DFT results

## LaCa₂Se₃ (#164)
DFT (r2SCAN) results
cell length a: 4.216 Å
cell length c: 10.49 Å

## alpha-V₂Zn₃O₈, Te_Zn (site 1 of 2), sublattice concentration 1/6
DFT (r2SCAN) results
cell length a: 6.125 Å
length of lattice vector b: 11.62 Å
cell length c: 8.451 Å
mean dopant–neighbour distance over the 6 closest atoms: 2.154 Å
lattice volume change on a per-atom basis: 4.457 %

## Mg₅Sr₂Si₃ (#99)
DFT (r2SCAN) results
cell length a: 4.492 Å
cell length c: 11.90 Å

## GaCo₄La (#187), Zn_Ga, sublattice concentration 1/6
DFT-PBEsol results
cell length a: 5.104 Å
cell length c: 3.824 Å
mean dopant–neighbour distance over the 6 closest atoms: 2.447 Å
lattice volume change on a per-atom basis: -0.080 %

## SnZnCu₂Se₄ (#121), Ti_Sn, sublattice concentration 1/5
DFT (r2SCAN) results
cell length a: 5.675 Å
cell length c: 11.35 Å
mean dopant–neighbour distance over the 4 closest atoms: 2.433 Å
lattice volume change on a per-atom basis: -1.079 %

## Nb3V2N5 (P-6m2)
DFT (r2SCAN) results
cell length a: 2.878 Å
cell length c: 13.91 Å

## GeSiO4 (I-4), In substituting for Si, 20% In
DFT (r2SCAN) results
cell length a: 5.098 Å
cell length c: 7.467 Å
mean dopant–neighbour distance over the 4 closest atoms: 2.019 Å
lattice volume change on a per-atom basis: 5.999 %

## SnZn₅Ca₆ (#71)
DFT (r2SCAN) results
cell length a: 5.190 Å
length of lattice vector b: 7.421 Å
cell length c: 15.62 Å
ρ_calc: 3.787 g/cm^3
⟨d_NN⟩: 3.154 Å
shortest interatomic distance: 3.145 Å

## BiMnSe₂Br (#62)
hybrid DFT (HSE06) results
remark: not the ground state
cell length a: 10.08 Å
length of lattice vector b: 4.044 Å
cell length c: 13.10 Å
ρ_calc: 6.241 g/cm^3
⟨d_NN⟩: 2.687 Å
shortest interatomic distance: 2.682 Å
experiment: a = 9.995, b = 4.027, c = 12.928 Å (on the paper's own axes)

## ZnAgRbSe₂ (#12), Cd_Ag, sublattice concentration 1/6
DFT (r2SCAN) results
cell length a: 5.983 Å
length of lattice vector b: 14.06 Å
cell length c: 6.793 Å
mean dopant–neighbour distance over the 2 closest atoms: 2.775 Å
lattice volume change on a per-atom basis: 2.030 %

## ullmannite (NiSbS), As_Sb, sublattice concentration 1/8
DFT (r2SCAN) results
cell length a: 5.901 Å
mean dopant–neighbour distance over the 4 closest atoms: 2.419 Å
lattice volume change on a per-atom basis: -1.477 %

## ordered Ta₀.₂₅Nb₀.₇₅N (#44), Bi_Nb (site 1 of 2), doped with 16.7% bismuth
DFT (r2SCAN) results
cell length a: 2.993 Å
length of lattice vector b: 11.74 Å
cell length c: 5.190 Å
mean dopant–neighbour distance over the 6 closest atoms: 2.428 Å
lattice volume change on a per-atom basis: 5.000 %

## In₂PBi (#122), As_Bi, sublattice concentration 1/8
DFT (r2SCAN) results
cell length a: 6.360 Å
cell length c: 12.25 Å
mean dopant–neighbour distance over the 4 closest atoms: 2.712 Å
lattice volume change on a per-atom basis: -1.808 %

## Nb₂TaTiN₄ (#99)
DFT (r2SCAN) results
cell length a: 3.059 Å
cell length c: 8.924 Å

## Re₄YSi₂ (#136), Ge_Si, sublattice concentration 1/8
DFT (r2SCAN) results
cell length a: 7.363 Å
cell length c: 4.139 Å
mean dopant–neighbour distance over the 6 closest atoms: 2.547 Å
lattice volume change on a per-atom basis: 0.448 %

## Ga₂InRhSc₄ (#166)
DFT (r2SCAN) results
cell length a: 4.773 Å
cell length c: 23.23 Å
ρ_calc: 5.837 g/cm^3
⟨d_NN⟩: 2.800 Å
shortest interatomic distance: 2.718 Å

## AlCa₂GeP (#11)
DFT (r2SCAN) results
cell length a: 6.619 Å
length of lattice vector b: 4.223 Å
cell length c: 8.526 Å

## Ga₅Co₂La (#71)
DFT (r2SCAN) results
cell length a: 4.009 Å
length of lattice vector b: 6.832 Å
cell length c: 9.818 Å
ρ_calc: 7.477 g/cm^3
⟨d_NN⟩: 2.436 Å
shortest interatomic distance: 2.254 Å

## chalcopyrite GaAgS₂ (#122), Zn_Ag, doped with 25% zinc
DFT (r2SCAN) results
cell length a: 5.693 Å
cell length c: 10.65 Å
mean dopant–neighbour distance over the 4 closest atoms: 2.360 Å
lattice volume change on a per-atom basis: 0.286 %

## Li₃BrI₂ (#44), Se_I, sublattice concentration 1/18
hybrid DFT (HSE06) results
cell length a: 4.346 Å
length of lattice vector b: 13.21 Å
cell length c: 6.235 Å
mean dopant–neighbour distance over the 4 closest atoms: 2.638 Å
lattice volume change on a per-atom basis: -0.876 %

## Ni₄NbP₂ (#136)
DFT (r2SCAN) results
cell length a: 6.796 Å
cell length c: 3.507 Å
ρ_calc: 7.989 g/cm^3
⟨d_NN⟩: 2.260 Å
shortest interatomic distance: 2.190 Å

## SnTi₃ (#223)
DFT (r2SCAN) results
cell length a: 5.228 Å

## ordered ZnSe₀.₁₂₅Te₀.₈₇₅ (#25), Cu_Zn (site 5 of 6), sublattice concentration 1/16
DFT (r2SCAN) results
cell length a: 4.250 Å
length of lattice vector b: 8.535 Å
cell length c: 12.15 Å
mean dopant–neighbour distance over the 4 closest atoms: 2.557 Å
lattice volume change on a per-atom basis: -0.912 %

## AgP₂F₁₂, freestanding sheet
DFT (r2SCAN) results
cell length a: 5.090 Å
length of lattice vector b: 5.110 Å
thickness t measured between outermost atomic centres: 6.686 Å